Calculated properties

Zr2CoPtCu2In2 in P-4m2, lattice parameters set to Zr2CoPtCu2Al2 values
functional: DFT-PBEsol
bulk modulus K: 222 GPa

NdBi2O4Cl in P4/mmm
functional: sX-LDA
largest local spin magnetic moment μ_spin: 2.680 μB

NbMoWReSe8 in Pmm2, -0.75% (010) biaxial strain
functional: DFT (LDA)
electronic density of states near the Fermi level (within about 0.4 eV): 0.420 states/eV per atom

BaNiCl6 in R-3m, at 2 GPa
functional: M06-SX
calculated lowest direct band-gap energy E_dir: 1.394 eV
median photon energy of the optical transitions: 3.548 eV

Ca2CoPtN in P4/mmm
functional: DFT-PBEsol
volume: 16.8 Å^3/atom

titanite-type CaGe2O5 in C2/c, pressure: 12 GPa
functional: MVS
hole conductivity effective mass (directional harmonic mean): 2.611 m_0

CoAg2AuIn2 in P3m1, lattice parameters set to CoAg2CuIn2 values
functional: PBEsol+DMFT
calculated energy gap: 0.00 eV

C14H8O2 in P2_1/c, pressure: 1.5 GPa
functional: DFT (LDA)
calculated energy gap: 1.78 eV

GeSi13 in Cm
functional: DFT (LDA)
calculated lowest direct band-gap energy E_dir: 0.744 eV

Rb3KCu2Sb2 in Pm
functional: BEEF-vdW
formation enthalpy: -0.34 eV atom⁻¹

Rb2MgMnF6 in Fm-3m, spins ferromagnetic
functional: vdW-DF-cx
net magnetization: 0.50 μB per atom

germanium disulfide in P4_2/nmc, pressure: 4 GPa
functional: HSE06+D3
volume: 20.2 Å^3/atom
expt.: GeS2 (I-42d) at ambient pressure: volume = 22.88 Å³/atom (diffraction)

Ta6FeBi2 in P-62m
functional: WC
volume: 18.6 Å^3/atom

orthorhombic bismuth(III) selenide in Pnma, [010] axis strained uniaxially by +1.5%
functional: r²SCAN0
calculated energy gap: 2.33 eV
expt.: unstrained Bi2Se3 (phase not stated): band gap = 0.3 eV (bulk, approximate)

GaSbSeTe2 in C2
functional: DFT-r2SCAN
remark: doubtful: it includes the strain energy of another functional's geometry
formation enthalpy: -0.15 eV atom⁻¹

FeCoNi6 in Cmcm, +1% (010) biaxial strain, out-of-plane dimension fixed
functional: DFT-HSE06
net magnetization: 1.20 μB per atom